First-principles data

compound & symmetry & theory & remark & result & experimental value \\
\hline
K$_{3}$Mn$_{2}$O$_{8}$ & R3m & HSE06 & - & theoretical smallest direct gap 0.94 eV; crystallographic density D$_{x}$ 2.80 g/cm^3; energy relative to competing phases 129 meV atom⁻¹ & - \\
Cu$_{2}$TiO$_{3}$ & Pmmn & r2SCAN+U+rVV10 & - & theoretical smallest direct gap 1.35 eV & - \\
Tb$_{3}$O$_{4}$F & R$\bar{3}$m & r2SCAN & 4f levels left out & theoretical smallest direct gap 5.16 eV & - \\
dipotassium triselenide & Immm & HSE06 & - & theoretical smallest direct gap 1.43 eV; theoretical band-gap energy (incl. SOC) 1.40 eV & - \\
α-strontium monoaluminate & - & HSE06 & - & theoretical smallest direct gap 6.04 eV & band gap 6.5 eV \\
GdLuO$_{3}$ & R$\bar{3}$ & HSE06 & - & theoretical smallest direct gap 5.84 eV; theoretical band-gap energy (incl. SOC) 5.59 eV; crystallographic density D$_{x}$ 8.71 g/cm^3; energy relative to competing phases 54 meV atom⁻¹ & - \\
InGeSe & P$\bar{3}$m1 & HSE06+D3 & - & theoretical smallest direct gap 0.96 eV; theoretical band-gap energy (incl. SOC) 0.93 eV; crystallographic density D$_{x}$ 5.62 g/cm^3; energy relative to competing phases 12 meV atom⁻¹ & - \\
BaScInWO6 & F-43m & HSE06 & - & theoretical smallest direct gap 1.91 eV & - \\
Sr$_{2}$La$_{3}$Nb$_{3}$O$_{14}$ & P2$_{1}$ & HSE06 & - & theoretical smallest direct gap 4.56 eV & - \\
Ca4(O2)F6 & Cmmm & HSE06 & - & theoretical smallest direct gap 4.45 eV & - \\
cubic antiperovskite Ca$_{3}$GeO & Pm$\bar{3}$m & r2SCAN+rVV10 & - & theoretical smallest direct gap 0.22 eV & Ca3GeO (Imma): optical gap 0.8 eV (from a Tauc plot for a direct gap, at room temperature, by diffuse reflectance, on a pressed powder) \\
MnGa2S4 & I-4 & HSE06 & - & theoretical smallest direct gap 3.50 eV; crystallographic density D$_{x}$ 3.43 g/cm^3; energy relative to competing phases -22 meV atom⁻¹ & band gap 3.75 eV (single crystal, along c, spectroscopic ellipsometry); MnGa2S4 (α, C2/c): density 3.6 g/cm³ (X-ray density) \\
ordered Ga$_{0.5}$Al$_{0.5}$N & P3m1 & HSE06 & - & theoretical smallest direct gap 4.20 eV; theoretical band-gap energy (incl. SOC) 4.19 eV & - \\
KInGe$_{3}$Si$_{2}$ & Cmc2$_{1}$ & HSE06 & - & theoretical smallest direct gap 0.28 eV & - \\
CdZnSi2As4 & I-4 & HSE06 & - & theoretical smallest direct gap 1.77 eV; theoretical band-gap energy (incl. SOC) 1.69 eV & - \\
Ca2Sn3O8 & R-3m & HSE06 & - & theoretical smallest direct gap 4.32 eV; theoretical band-gap energy (incl. SOC) 4.17 eV & - \\
Ti4O6NF & Cm & r2SCAN+U & - & theoretical smallest direct gap 2.28 eV & - \\
Cs$_{2}$Si$_{2}$Te$_{2}$S$_{3}$ & P2$_{1}$3 & HSE06 & - & theoretical smallest direct gap 3.01 eV & - \\
MgGa2SiAs4 & I-42m & HSE06 & - & theoretical smallest direct gap 1.55 eV; theoretical band-gap energy (incl. SOC) 1.47 eV & - \\
BN & P42/mcm & HSEsol & - & theoretical smallest direct gap 3.77 eV; crystallographic density D$_{x}$ 1.92 g/cm^3; energy relative to competing phases 910 meV atom⁻¹ & BN (hexagonal (layered), P63/mmc): smallest direct gap 6.42 eV (film, 300 K, photocurrent excitation spectroscopy); BN (phase not stated): density 2.27 g/cm³ (theoretical full density, non-cubic form) \\
carbon dioxide phase III & - & HSE06+D3 & - & theoretical smallest direct gap 8.79 eV; crystallographic density D$_{x}$ 1.58 g/cm^3; energy relative to competing phases 7 meV atom⁻¹ & CO2 (solid, Pa-3): density 1.562 g/cm³ (194.65 K, dry ice) \\
KTlTa2O6 & Fm-3m & HSE06 & - & theoretical smallest direct gap 1.80 eV & - \\
Mg$_{2}$GaSbN$_{4}$ & Pc & HSE06 & - & theoretical smallest direct gap 2.89 eV; theoretical band-gap energy (incl. SOC) 2.89 eV & - \\
BiSnTe3 & R-3 & HSE06 & - & theoretical smallest direct gap 0.60 eV & - \\
scheelite-type hafnium(IV) silicate & - & HSE06 & - & theoretical smallest direct gap 6.89 eV; theoretical band-gap energy (incl. SOC) 6.71 eV & HfSiO4 (amorphous): band gap 6.0 eV \\
Mn5Ge3O12 & I41/a & r2SCAN+U & - & theoretical smallest direct gap 1.41 eV & - \\
indium tellurate & P312 & HSE06 & - & theoretical smallest direct gap 2.88 eV; crystallographic density D$_{x}$ 6.80 g/cm^3; energy relative to competing phases 91 meV atom⁻¹ & - \\
Hg$_{3}$AlSn$_{2}$F$_{9}$ & C2/m & B3LYP & - & theoretical smallest direct gap 3.43 eV; theoretical band-gap energy (incl. SOC) 3.46 eV; crystallographic density D$_{x}$ 5.03 g/cm^3; energy relative to competing phases 106 meV atom⁻¹ & - \\
scheelite-type strontium chromate(VI) & - & HSE06 & - & theoretical smallest direct gap 3.93 eV; theoretical band-gap energy (incl. SOC) 3.85 eV & SrCrO4 (P21/c): optical gap 2.45 eV (taken as an indirect gap, at an unstated temperature, by optical absorption, on a single crystal) \\